Simulation summary

tantalum molybdenum sulfide (TaMo2S6) (space group Cm, No. 8), two-dimensional crystal, 2 monolayers; HSE06+D3(BJ); computed band gap 0.0 eV
HfTi3Cu2 (space group P4mm), (110) surface, 8.4 Å film; HISS; computed band gap 0.0 eV
sodium mercury selenide (NaHgSe) (space group C2/m, No. 12), (010) surface, 13.4 Å thick; HSE12; computed band gap 2.7 eV
HCoO2 (10-10) surface (space group R-3m, No. 166), 6.6 Å thick; PBEsol; computed band gap 0.0 eV
Ba-Pd-Ga compound BaPd2Ga (space group P6_3/mmc, No. 194); HSE06; computed band gap 0.0 eV
iron aluminum silicide (FeAl6Si2) (space group P-62m, No. 189); r²SCAN; computed band gap 0.0 eV
calcium lanthanum copper telluride (CaLaCuTe3) (space group P2_1/m, No. 11); HSE06; computed band gap 1.1 eV
calcium aluminum silicide (Ca2AlSi) (space group Amm2, No. 38), (010) surface, 6.6 Å thick; HSE06; computed band gap 0.0 eV
Ag-Sn compound AgSn5 (space group Cmmm, No. 65); MS-B86bl; computed band gap 0.0 eV
Y-Zr-Co compound YZrCo2 (space group P4/mmm, No. 123), (110) surface, 4.5 Å thick; HSE06; computed band gap 0.0 eV
Ti-Re-Mo compound Ti5ReMo2 (space group Pmm2, No. 25); LDA; computed band gap 0.0 eV
NbRu5Si4 (space group P4/mmm), (110) surface, 8.2 Å film; HSE06; computed band gap 0.0 eV
Ti-V-Mn-Cu compound Ti6V6Mn2Cu (space group Fmmm, No. 69); HISS; computed band gap 0.0 eV
europium cadmium antimonide (EuCd2Sb2) (space group P-3m1, No. 164), (0001) surface, 7.4 Å thick; HSE06 (remark: doubtful); computed band gap 1.1 eV; vs experiment: bulk EuCd2Sb2 (P-3m1): band gap 0.52 eV (4 K, infrared transmission edge)
potassium copper telluride (KCuTe) (space group P6_3/mmc, No. 194); BLYP; computed band gap 0.6 eV
Mg-Ni-Ag compound Mg2NiAg (space group P4/mmm, No. 123); PBEsol+DMFT; computed band gap 0.0 eV